Computed values

A neutral S vacancy (next to 2 Cu and 2 Rh) in Rh3Cu3S8 (R-3m) (28-atom cell, from the pure elements) was studied in r²SCAN, where its formation enthalpy equals 1.36 eV.
Within r²SCAN, intermetallic Mg6PtAg2(10-11) (No. 164) (t_film = 11.0 Å) is found to have a mean NN distance of 2.683 Å, a z_max − z_min of the slab's atomic positions of 10.12 Å and a smallest interatomic separation of 2.568 Å.
Cu_Hf^{×} in Cu2HfSSe2 (No. 2) (24-site supercell, all Δμ = 0 relative to the elemental phases) was studied in PET-OMat-S (machine-learned potential), where its formation enthalpy equals 4.34 eV.
ordered In0.5Al0.5S (No. 140) was studied in r2SCAN+D4, where its mean atomic volume equals 22.4 Å3/atom.
V_Be^{×} in cesium beryllium iodide CsBe2I5 (No. 5) (simulation box of 32 atoms) was studied in PBEsol, where its mean radial shift ⟨Δr⟩ of the defect's first neighbours (negative if inward) equals -0.088 Å and its largest displacement of a host atom equals 1.969 Å.
Within PBEsol, IrSbS(100) (No. 29) (t_film = 12.1 Å) is found to have an E_vac − E_VBM of 4.93 eV.
Within r2SCAN+SOC, V_Sn^{×} (next to 4 Au and 8 Pd) in intermetallic Pd7Au6Sn3 (No. 123) (simulation box of 32 atoms) is found to have a D(E) averaged from about 0.4 eV below to about 0.4 eV above EF of 0.329 states/eV per atom.
Within PBEsol+D3, a sheet of ordered TlOCl0.5Br0.5 (No. 25) (1L) is found to have a calculated direct band gap of 1.278 eV.
Cd_Ga (site 1 of 4) in InGa4BP6 (No. 1) (1 of 8 replaced) was studied in PBEsol+D3(BJ) (remark: doubtful: it includes the strain energy of another functional's geometry), where its substitution energy E_sub equals 1.30 eV.
Within HSE06, intermetallic Sc4ZrCu (No. 123) is found to have a D(E) averaged from about 0.4 eV below to about 0.4 eV above EF of 0.842 states/eV per atom.
A sheet of barium bismuth oxide BaBi2O4 (No. 166) (layer count 3) was studied in TASK, where its electron effective mass equals 1.50 m_e.
intermetallic Y3IrAu2In3(10-10) (No. 189) (t_film = 6.6 Å) was studied in PBEsol, where its surface energy σ equals 1.40 J/m2.
Within PBEsol, Ir_Ni in wolframite-type NiMoO4 (No. 13) (1 of 4 replaced) (remark: not the ground state) is found to have a substitution energy E_sub of 0.87 eV.
Within HSE06, AlSiP3(100) (No. 62) (t_film = 11.7 Å) (remark: doubtful: the cells may differ in a second way, such as a distortion that only some of them made, so their differences needn't come from the stated change) is found to have an E_vac − E_CBM of 4.88 eV.
Within HSE06, Ga_In (site 1 of 2) in ordered In0.6Al0.4P (No. 5) (dopant: Ga, 16.7%) is found to have a calculated widest gap in the density of states around EF of 2.355 eV and a calculated energy gap between occupied and unoccupied states of 2.355 eV. Experiment gives In0.6Al0.4P (alloy, P63mc) a band gap of 2.23 eV (nanostructure, 300 K, photoluminescence).
ordered Hf0.5Ti0.25Zr0.25O2 (No. 82) was studied in PBEsol+U (remark: doubtful: the cell and its end members may not have kept one structure), where its excess enthalpy over a mechanical mixture of I-42m Hf3ZrO8 and I-42m Ti3ZrO8 equals -22.80 meV per atom.